DFT results

* RuRhNi (space group P3m1, #156): PET-OMat-S (machine-learned potential) (remark: without LO-TO splitting) highest-frequency Γ mode without LO–TO splitting 249 cm⁻¹
* GeBiSbS₄ (space group I-4m2, #119): DFT (PBE) (remark: without LO-TO splitting) highest-frequency Γ mode without LO–TO splitting 228 cm⁻¹
* BN (space group P-6m2, #187), uniaxial strain ∥ [11-20]: +3%, transverse dimensions constant: DFT-LDA (remark: without LO-TO splitting) highest-frequency Γ mode without LO–TO splitting 1336 cm⁻¹ [measured: unstrained BN (hexagonal layered (h-BN), P63/mmc): highest zone-centre phonon = 1365 cm⁻¹ (powder, Raman spectroscopy)]
* ScCu₂InO₄ (space group C2/m, #12): SevenNet-0 (machine-learned potential) (remark: without LO-TO splitting) highest-frequency Γ mode without LO–TO splitting 661 cm⁻¹
* AgAu₂N (space group P4/mmm, #123), (001) in-plane biaxial strain of -1%: DFT (PBEsol) (remark: without LO-TO splitting) highest-frequency Γ mode without LO–TO splitting 551 cm⁻¹
* SnSi3 (space group P-4m2): DFT (PBEsol) (remark: without LO-TO splitting) highest-frequency Γ mode without LO–TO splitting 454 cm⁻¹
* Cd₂SSe (space group P3m1, #156), at p = 1.5 GPa: SevenNet-l3i5 (machine-learned potential) (remark: without LO-TO splitting) highest-frequency Γ mode without LO–TO splitting 252 cm⁻¹
* MgVOs₂C₄ (space group P4mm, #99): PET-OMAD-S (machine-learned potential) (remark: without LO-TO splitting) highest-frequency Γ mode without LO–TO splitting 1247 cm⁻¹
* Sc₆AlN₇ (space group R-3m, #166): PET-OMAD-S (machine-learned potential) (remark: without LO-TO splitting) highest-frequency Γ mode without LO–TO splitting 673 cm⁻¹
* Fe₅Ni₃ (space group Cmmm, #65): SevenNet-l3i5 (machine-learned potential) (remark: without LO-TO splitting) highest-frequency Γ mode without LO–TO splitting 275 cm⁻¹
* Ni₂HgSi (space group P4/mmm, #123), at p = 4 GPa: PET-OMat-S (machine-learned potential) (remark: without LO-TO splitting) highest-frequency Γ mode without LO–TO splitting 331 cm⁻¹
* SnO2 (space group C2221): DFT (PBE) (remark: without LO-TO splitting) highest-frequency Γ mode without LO–TO splitting 843 cm⁻¹ [measured: SnO2 (P42/mnm): highest zone-centre phonon = 781 cm⁻¹ (Raman)]